DFT results

CrLi2S4Ti in P2/m, #10 by HSE06 hybrid DFT (remark: doubtful) → computed bandgap 1.37 eV
BrCaI2K in P1, #1 by DFT (PBEsol) → volume per atom 40.8 Å3/atom
SnTe in Pnma, #62, -1% biaxial strain in the (100) plane by rVV10 → volume per atom 33.6 Å3/atom; vs lab value: unstrained SnTe (Fm-3m): volume 31.11 Å³/atom (diffraction)
Cu3Mo in P6_3/mmc, #194, on the lattice of MoIr3 by DFT (PBEsol) → room-temperature resistivity 76.9 μΩ-cm
Al3AsP2 in P3m1, #156 by DFT-LDA → wavenumber of the lowest-lying optical phonon at the Brillouin zone centre (negative if imaginary) 75.95 cm⁻¹
GeMgV in P4/nmm, #129, at 4 GPa by MS-PBEl → volume per atom 16.1 Å3/atom
SSe3Sr5Te in Cm, #8 by PET-MAD-S 1.6 (machine-learned potential) → isotropic aggregate VS 2.537 km s⁻¹, Debye temperature from elastic constants 265.1 K
AuIn4PdSc6 in I4/mmm, #139 by DFT (PBEsol) → DOS near EF (about ±0.4 eV) 0.798 states/eV per atom, polycrystalline shear modulus in the Voigt-Reuss-Hill approximation 30.85 GPa, isotropic Young's modulus in the Voigt–Reuss–Hill (VRH) scheme 82.41 GPa, elastic stiffness constant C11 143.2 GPa, elastic stiffness constant C12 30.86 GPa, elastic stiffness constant C13 78.65 GPa
CHf3N3Ti in Immm, #71 by r2SCAN meta-GGA → ΔEf -1.73 eV atom⁻¹
HgMgTe2 in Pmn2_1, #31 by r2SCAN meta-GGA → electron effective mass 0.11 m_e
AuNiPt4 in P4/mmm, #123 by EAM (force field) → wavenumber of the lowest-lying optical phonon at the Brillouin zone centre (negative if imaginary) 44.54 cm⁻¹
C40 CrSi2 in P6_222, #180, +3% uniaxial strain along [11-20] by PBEsol+DMFT → maximum dynamically screened moment of a d shell in the paramagnetic state 0.000 Bohr magnetons, largest instantaneous d-shell magnetic moment 1.812 Bohr magnetons
CuGe3La in I4mm, #107 by HSE06 hybrid DFT → computed bandgap 0.00 eV
Ga2S2Se in Cc, #9, -3% biaxial strain in the (001) plane by r2SCAN meta-GGA (remark: without LO-TO splitting) → highest phonon wavenumber at q = 0 (without LO–TO splitting) 405 cm⁻¹
Al5As4Ga3Sb4 in R3m, #160 by PBEsol+D3(BJ) (remark: doubtful: it includes the strain energy of another functional's geometry) → ΔEf -0.13 eV atom⁻¹
AsBaO6V in P312, #149 by DFT (PBEsol) → direction-averaged hole mass mh (harmonic mean) 1.945 m_e, polycrystalline shear modulus in the Voigt-Reuss-Hill approximation 41.15 GPa, isotropic Young's modulus in the Voigt–Reuss–Hill (VRH) scheme 109.5 GPa, elastic stiffness constant C11 220.1 GPa, elastic stiffness constant C12 116.5 GPa
SnIn4Se7 in P-3m1 by DFT-LDA → volume per atom 24.0 Å3/atom
AlBi2O6Sc in R3, #146, +1.5% biaxial strain in the (0001) plane, other dimensions held by r2SCAN+D3(BJ) → E(ε) − E(0) 5.989 meV atom⁻¹, average in-plane normal stress (+ tensile, − compressive) 5.028 GPa
RbCsNa2SeS in Imm2 by r2SCAN meta-GGA (remark: without LO-TO splitting) → highest phonon wavenumber at q = 0 (without LO–TO splitting) 218 cm⁻¹
CsF6HfK in P312, #149 by r2SCAN meta-GGA → wavenumber of the lowest-lying optical phonon at the Brillouin zone centre (negative if imaginary) 12.55 cm⁻¹, ε∞ (isotropic average) 1.855, mean long-wavelength refractive index 1.362, double refraction (ne − no) -0.019
MgO4Sc2 in R3m, #160 by r2SCAN meta-GGA (remark: doubtful) → direction-averaged hole mass mh (harmonic mean) 3.075 m_e
Ag2CaSeTe in P3m1, #156 by PET-OMAD-S (machine-learned potential) (remark: without LO-TO splitting) → highest phonon wavenumber at q = 0 (without LO–TO splitting) 180 cm⁻¹
Nb3Ni2 in I4/mmm, #139 by r2SCAN meta-GGA → DOS near EF (about ±0.2 eV) 0.874 states/eV per atom, direction-averaged ωp 4.902 eV, ωp (basal plane) 5.432 eV, c-axis unscreened plasma energy 3.615 eV, orientation-averaged ρλ product 9.197 10⁻¹⁶ Ω m², resistivity–mean free path product in the basal plane 7.460 10⁻¹⁶ Ω m²
hexagonal O3TiZn by r2SCAN+D3(BJ)-ATM → volume per atom 10.2 Å3/atom
Ta3W in Cmcm, #63 by DFT (PBEsol) → dimensionless electron–phonon coupling λel-ph 0.575, electronic mean free path at room temperature 5.906 nm
Mo2NiPt in Pmm2, #25 by HSE06 hybrid DFT → computed bandgap 0.00 eV
AsO6SnV in P312, #149 by DFT (PBEsol) (remark: not the ground state) → volume per atom 10.6 Å3/atom
B4Zr3 in Immm, #71 by DFT (PBEsol) (remark: without LO-TO splitting) → highest phonon wavenumber at q = 0 (without LO–TO splitting) 709 cm⁻¹
CaLaPd in Cmcm, #63 by HSE06 hybrid DFT → wavenumber of the lowest-lying optical phonon at the Brillouin zone centre (negative if imaginary) 46.53 cm⁻¹
AuIn2Zr in P4/mmm, #123 by rev-vdW-DF2 → DOS near EF (about ±0.2 eV) 0.417 states/eV per atom, Fermi velocity averaged over the Fermi surface 5.778 10⁵ m/s
Ba2Sb in I4/mmm, #139, -0.5% uniaxial strain along [110] by HSE03 → computed bandgap 0.00 eV
Lu2OSeF2 in R-3m, +2% biaxial strain in the (11-20) plane by r2SCAN meta-GGA → E(ε) − E(0) 6.914 meV atom⁻¹, average in-plane normal stress (+ tensile, − compressive) 3.555 GPa